First-principles data

EAM (force field) run on Ta5Co11 (P4mm) finished: volume = 12.7 Å³/atom
GGA-PBE run on alpha-aluminum phosphate, +6.75% shear deformation between [0001] and [11-20] finished: hole mass (harmonic mean over directions) = 3.040 m_e, energy relative to the unstrained cell = 7.730 meV/atom, shear stress = 2.573 GPa
r²SCAN run on GeZrO4 (Pmn21) finished: energy of formation = -2.73 eV/atom
GGA-PBEsol run on ilmenite-type MnSnO3 (R-3), +0.75% uniaxial strain along [1-100] finished: volume = 12.0 Å³/atom; vs expt.: unstrained MnSnO3 (R-3): volume 12.02 Å³/atom (diffraction)
r²SCAN run on BaCaHf2O6 (Pm) (remark: doubtful) finished: hole mass (harmonic mean over directions) = 1.700 m_e
GGA-PBE run on Fe2SSe (P21/m), -3% strain applied along the [100] axis finished: largest spin moment on one atom = 2.656 μB, energy relative to the unstrained cell = 3.305 meV/atom, uniaxial stress, positive in tension = -2.331 GPa
AM05 run on Fe2CoNi (P2/m) (remark: doubtful: it includes the strain energy of another functional's geometry) finished: energy of formation = 0.05 eV/atom
GGA-PBE run on MgVPBr (P4/mmm) finished: lattice constant a = 3.817 Å, lattice constant c = 5.259 Å, density = 4.034 g/cm³, mean distance to the nearest neighbour = 2.630 Å
GGA-PBE run on Pb4Zn2SeTe5 (Pm), ε_biax = -1.6% in the (010) plane finished: volume = 33.8 Å³/atom
GFN1-xTB (tight binding) run on Ga3Al3P5As (P3m1) finished: shear modulus (Hill average) = 33.61 GPa, Young's modulus (Hill average) = 85.29 GPa, elastic constant C11 = 114.4 GPa, elastic constant C12 = 42.84 GPa, elastic constant C13 = 26.07 GPa, elastic constant C33 = 134.5 GPa
GGA-PBE run on InAl3O6 (Cm), on the lattice of GaAl3O6 finished: calculated smallest direct gap = 2.881 eV
vdW-DF-cx run on HfSnO4 (R-3m), 2.5 GPa finished: calculated band gap = 2.02 eV
vdW-DF-cx run on Ga5AlN6 (P3m1), ε_biax = -1.2% in the (0001) plane finished: calculated band gap = 2.19 eV
r²SCAN run on Na2H3CO4F (P21/m), ε_biax = +2% in the (010) plane finished: energy relative to the unstrained cell = 2.218 meV/atom, mean in-plane stress, positive in tension = 2.223 GPa
PBE0@PBE run on Cd5Se3Te2 (Imm2) finished: calculated band gap = 1.60 eV; vs expt.: CdSe0.6Te0.4 (hexagonal, P63mc): band gap 1.55 eV (film, optical absorption)
GGA-PBE run on CdVO3 (P4mm) (remark: doubtful) finished: spin polarisation near the Fermi level = 62.78 %